DFT results

optPBE-vdW predicts that MnFeCoNi (#160) (+3% biaxial strain in the (0001) plane) has an average DOS within approximately ±0.2 eV of the Fermi level of 1.415 states/eV per atom, a mean Fermi speed of 2.429 10⁵ m/s, a spin polarization around the Fermi energy of -13.26 % and a maximum spin magnetic moment on a single atom of 2.299 Bohr magnetons.
MS-PBEl predicts that YPt2Sn (#194) has an average DOS within approximately ±0.2 eV of the Fermi level of 0.430 states/eV per atom.
r²SCAN gives Zr3Ta2AlC2 (P3m1) an average DOS within approximately ±0.2 eV of the Fermi level of 0.610 states/eV per atom.
MVS gives MnGa4 (Im-3m) (remark: not the ground state) an average DOS within approximately ±0.2 eV of the Fermi level of 0.365 states/eV per atom, a spin polarization around the Fermi energy of 70.97 % and a maximum spin magnetic moment on a single atom of 1.112 Bohr magnetons. Measurements on it find an ordered moment of 0.8 μB (for Mn, at 1.5 K, by neutron powder diffraction, on a polycrystal).
LDA gives Ta5Mo2 (#12) an average DOS within approximately ±0.2 eV of the Fermi level of 0.900 states/eV per atom.
HISS predicts that scandium digermanide (#63) (+1.12% shear strain between [100] and [001]) has an average DOS within approximately ±0.2 eV of the Fermi level of 0.303 states/eV per atom, a strain energy of 0.614 meV/atom and a shear stress τ of 0.979 GPa.
r²SCAN predicts that CsRuO3 (#166) (on the lattice of RbRuO3) (remark: doubtful: the average over energy may be far from the value at the Fermi level itself, and can even change the other way) has an average DOS within approximately ±0.2 eV of the Fermi level of 0.458 states/eV per atom.
LDA gives B1 niobium carbide (+1.6% biaxial strain in the (110) plane) an average DOS within approximately ±0.2 eV of the Fermi level of 0.380 states/eV per atom and a mean Fermi speed of 7.761 10⁵ m/s.
PBEsol predicts that A15 Mo3Al (Pm-3n) (+2% uniaxial strain along [111]) has an average DOS within approximately ±0.2 eV of the Fermi level of 0.443 states/eV per atom, a strain energy of 5.083 meV/atom and an axial stress under uniaxial loading (tensile positive) of 5.565 GPa.
AM05 predicts that AgCu4In3 (#156) has an average DOS within approximately ±0.2 eV of the Fermi level of 0.334 states/eV per atom.
r2SCAN+SOC gives Lu4InGaN2 (P-6m2) an average DOS within approximately ±0.2 eV of the Fermi level of 0.439 states/eV per atom.
PBEsol predicts that Pd2NiIn (P4/mmm) (on the lattice of Pd2AuIn) has an average DOS within approximately ±0.2 eV of the Fermi level of 0.977 states/eV per atom, a mean Fermi speed of 2.576 10⁵ m/s, a spin polarization around the Fermi energy of -56.47 %, a Hill shear modulus of 40.23 GPa, an E_Hill of 106.2 GPa and an elastic stiffness coefficient c11 of 134.5 GPa.
PBEsol predicts that TaMoRu3Co3 (#115) (+2.25% shear strain between [100] and [001]) has an average DOS within approximately ±0.2 eV of the Fermi level of 0.934 states/eV per atom, a strain energy of 3.962 meV/atom and a shear stress τ of 4.376 GPa.
LDA gives RuCo3 (P-6m2) an average DOS within approximately ±0.2 eV of the Fermi level of 1.081 states/eV per atom, a mean Fermi speed of 3.329 10⁵ m/s, a spin polarization around the Fermi energy of -13.13 % and a maximum spin magnetic moment on a single atom of 1.504 Bohr magnetons.
vdW-DF gives IrPd2 (#139) (at 8 GPa) an average DOS within approximately ±0.2 eV of the Fermi level of 1.726 states/eV per atom and a mean Fermi speed of 3.281 10⁵ m/s.
PBEsol gives PtAgF6 (#148) (+2% uniaxial strain along [1-100]) an average DOS within approximately ±0.2 eV of the Fermi level of 0.975 states/eV per atom, a strain energy of 0.010 meV/atom and an axial stress under uniaxial loading (tensile positive) of 0.371 GPa.
LDA gives NpMn2Ge2 (#139) (remark: not the ground state) an average DOS within approximately ±0.2 eV of the Fermi level of 2.028 states/eV per atom, a spin polarization around the Fermi energy of 73.93 % and a maximum spin magnetic moment on a single atom of 3.249 Bohr magnetons.
HSE06 gives SrCu2O3 (#65) (+2.4% shear strain between [001] and [010]) an average DOS within approximately ±0.2 eV of the Fermi level of 0.192 states/eV per atom.
LDA predicts that hexagonal tantalum diboride has an average DOS within approximately ±0.2 eV of the Fermi level of 0.314 states/eV per atom and a mean Fermi speed of 9.181 10⁵ m/s.
vdW-DF-cx predicts that WNi4Al (F-43m) (on the lattice of WMn4Al) has an average DOS within approximately ±0.2 eV of the Fermi level of 1.113 states/eV per atom and a spin polarization around the Fermi energy of -1.32 %.
AM05 gives Fe4Cd3Ge (#123) an average DOS within approximately ±0.2 eV of the Fermi level of 0.933 states/eV per atom, a spin polarization around the Fermi energy of -57.98 % and a maximum spin magnetic moment on a single atom of 2.566 Bohr magnetons.
r²SCAN gives Ti5Al2C3 MAX phase (+2% biaxial strain in the (11-20) plane) an average DOS within approximately ±0.2 eV of the Fermi level of 0.325 states/eV per atom, a strain energy of 11.51 meV/atom and a ⟨σ∥⟩ (tension positive) of 6.775 GPa.
LDA predicts that PtTiGeSi (#99) has an average DOS within approximately ±0.2 eV of the Fermi level of 0.720 states/eV per atom, a mean Fermi speed of 3.949 10⁵ m/s, a Hill shear modulus of 49.57 GPa, an E_Hill of 135.1 GPa, an elastic stiffness coefficient c11 of 175.7 GPa and an elastic stiffness coefficient c12 of 159.7 GPa.
TM gives AgInSeTe (R3m) (+1.2% biaxial strain in the (0001) plane) an average DOS within approximately ±0.2 eV of the Fermi level of 0.254 states/eV per atom, a strain energy of 1.872 meV/atom and a ⟨σ∥⟩ (tension positive) of 0.832 GPa.
PBEsol predicts that In5N3As2 (#139) (at 12 GPa) has an average DOS within approximately ±0.2 eV of the Fermi level of 0.252 states/eV per atom.
rMS-RPBEl gives Mn6FeGaN2 (#225) an average DOS within approximately ±0.2 eV of the Fermi level of 0.819 states/eV per atom, a spin polarization around the Fermi energy of -19.23 % and a maximum spin magnetic moment on a single atom of 3.172 Bohr magnetons.
r²SCAN gives SmFe2C2 (#139) (+1.5% biaxial strain in the (100) plane) (remark: doubtful) an average DOS within approximately ±0.2 eV of the Fermi level of 0.955 states/eV per atom, a spin polarization around the Fermi energy of 67.19 % and a maximum spin magnetic moment on a single atom of 5.328 Bohr magnetons.
HSE06 predicts that BaNi2Sb2 (#139) has an average DOS within approximately ±0.2 eV of the Fermi level of 0.370 states/eV per atom.
r2SCAN-L gives ordered InSb0.2As0.8 (#139) (at 0.5 GPa) an average DOS within approximately ±0.2 eV of the Fermi level of 0.540 states/eV per atom.
HSE06 gives B19 TiPd (Pmma) (-0.5% uniaxial strain along [001]) an average DOS within approximately ±0.2 eV of the Fermi level of 0.791 states/eV per atom, a mean Fermi speed of 3.844 10⁵ m/s, a strain energy of 0.278 meV/atom and an axial stress under uniaxial loading (tensile positive) of -0.924 GPa.
OFR2 predicts that Mo2Ag3Co3 (Amm2) (+3% uniaxial strain along [010]) has an average DOS within approximately ±0.2 eV of the Fermi level of 0.926 states/eV per atom, a spin polarization around the Fermi energy of 8.01 % and a maximum spin magnetic moment on a single atom of 1.119 Bohr magnetons.
PBEsol predicts that Ti3PbO (Pm-3m) (on the lattice of Ti3SnO) has an average DOS within approximately ±0.2 eV of the Fermi level of 1.231 states/eV per atom, a spin polarization around the Fermi energy of -8.97 % and a maximum spin magnetic moment on a single atom of 0.408 Bohr magnetons.